First-principles data

Formula & Space group & System & Method & Remark & Calculated min. direct gap [eV] & experimental value \\
\hline
tetragonal barium peroxide & - & (110)-oriented surface, 8.0 Å film & HSE06@PBE & doubtful: the cell, or its vacuum, may be too small for this result & 3.778 & - \\
Hg2 S4 Se1 Zn3 & Imm2, no. 44 & (010)-oriented surface, 7.9 Å film & hybrid DFT (HSE06) & - & 1.904 & - \\
scheelite-type CaZnF$_4$ & - & (001)-oriented surface, 11.2 Å film & HSE06@PBE & - & 7.315 & - \\
lanthanum lutetium oxide & P3m1, no. 156 & (11$\bar{2}$0)-oriented surface, 7.5 Å film & revPBE & - & 3.480 & bulk LaLuO3 (perovskite, Pnma): optical gap 5.6 eV \\
As1 Li1 Se2 & C2/m, no. 12 & (110)-oriented surface, 5.4 Å film & HSE06+D3(BJ) & - & 0.656 & bulk As1 Li1 Se2 (Cc): band gap 1.11 eV (powder) \\
SnSi3C4 & P3m1 & (11-20) surface, 8.1 Å film & hybrid DFT (HSE06) & - & 0.994 & - \\
Br1 I2 Na3 & P$\bar{6}$m2, no. 187 & (11$\bar{2}$0)-oriented surface, 4.3 Å film & hybrid DFT (HSE06) & - & 5.100 & - \\
orthorhombic tridymite (SiO2) & C2221 & (110) surface, 4.4 Å film & PBE+D4 & - & 6.003 & bulk SiO2 (P42/mnm): optical gap 8.75 eV (single crystal, 290 K, optical absorption threshold) \\
boron thiophosphate & I$\bar{4}$, no. 82 & (100)-oriented surface, 5.3 Å film & PBE0@PBE & - & 4.234 & bulk BPS4 (alloy, Ibam): band gap 3.3 eV (UV-vis-NIR spectroscopy) \\
TiO2 & Pnma & (010) surface, 3.7 Å film & hybrid DFT (HSE06) & - & 5.111 & bulk TiO2 (anatase, I41/amd): smallest direct gap 3.5 eV \\
Al1 As2 B1 & R3m, no. 160 & (11$\bar{2}$0)-oriented surface, 3.7 Å film & PBE0@PBE & - & 2.920 & - \\
Bi2 S1 Se2 & R$\bar{3}$m, no. 166 & - & r2SCAN+rVV10 & - & 0.571 & - \\
β-silicon nitride & P6$_3$/m, no. 176 & (0001)-oriented surface, 4.4 Å film & hybrid DFT (HSE06) & - & 2.579 & bulk Si3N4 (Fd-3m): band gap 4.85 eV (powder, soft X-ray emission and absorption) \\
lutetium trifluoride & P$\bar{3}$m1, no. 164 & (10$\bar{1}$0)-oriented surface, 13.2 Å film & HSE06@PBE & - & 9.908 & - \\
ordered Mg$_{0.5}$Cd$_{0.5}$Te & R3m, no. 160 & (11$\bar{2}$0)-oriented surface, 9.3 Å film & PBE+D3 & - & 1.855 & - \\
Mg1 Se3 Zn2 & P3m1, no. 156 & - & hybrid DFT (HSE06) & - & 2.646 & - \\
rutile magnesium fluoride & - & (001)-oriented surface, 10.7 Å film & HSE06+D3(BJ) & - & 8.053 & bulk MgF2 (P42/mnm): optical gap 11.8 eV (single crystal) \\
ordered In$_{0.5}$Ga$_{0.5}$P & Pmn2$_1$, no. 31 & (100)-oriented surface, 6.0 Å film & DFT (PBEsol) & - & 1.460 & bulk In0.5Ga0.5P (alloy, F-43m): band gap 1.85 eV (direct) \\
theta-aluminium oxide & - & (100)-oriented surface, 11.6 Å film & HSE06@PBE & - & 6.227 & bulk Al2O3 (hR10, R-3c): band gap 8.7 eV (ceramic, >99% purity) \\
Bi1 Li2 Nb1 O6 & R$\bar{3}$, no. 148 & - & vdW-DF-cx & - & 1.612 & - \\
barium hydride chloride & - & slab model of the (100) surface, about 9 Å thick, with Ca for the outermost Ba & PBE0@PBE & - & 6.030 & - \\
anatase-type zirconium oxide & - & (110)-oriented surface, 5.7 Å film & HSE06@PBE & - & 5.819 & bulk ZrO2 (monoclinic, P21/c): smallest direct gap 5.3 eV (electron energy loss spectroscopy) \\
ordered Hf$_{0.75}$Ti$_{0.25}$O$_2$ & Immm, no. 71 & (001)-oriented surface, 10.0 Å film & HSEsol & - & 3.262 & - \\
In2GaAs3 & P3m1 & - & hybrid DFT (HSE06) & - & 0.182 & - \\
ordered In$_{0.5}$Ga$_{0.5}$Se & Pm, no. 6 & ultrathin sheet, 2 layers & PBE+D3 & - & 1.247 & - \\
Zr4CAs4 & I4/mmm & (100) surface, 4.6 Å film & DFT (PBEsol) & - & 0.566 & - \\
Cd2 Hg1 S2 Se1 & P3m1, no. 156 & (11$\bar{2}$0)-oriented surface, 8.4 Å film & HSE06+D3(BJ) & - & 2.145 & - \\
N2 Sc1 Y1 & P4/mmm, no. 123 & - & DFT (PBE) & doubtful: the gap is so narrow that the bands may be crossed or inverted & 0.066 & - \\
ordered InSe$_{0.5}$S$_{0.5}$ & Pmn2$_1$, no. 31 & - & HSE06@PBE & - & 1.940 & - \\
SnGe3Se4 & P21/m & sheet, 2 layers & DFT (LDA) & - & 1.041 & - \\
Mg1 O2 Sn1 & P2$_1$/m, no. 11 & - & PBE0@PBE & - & 3.844 & - \\
hexagonal germanium oxide & - & (0001)-oriented surface, 7.6 Å film & GLLB-SC & - & 5.442 & bulk GeO2 (hexagonal, quartz type, P3121): band gap 6.6 eV \\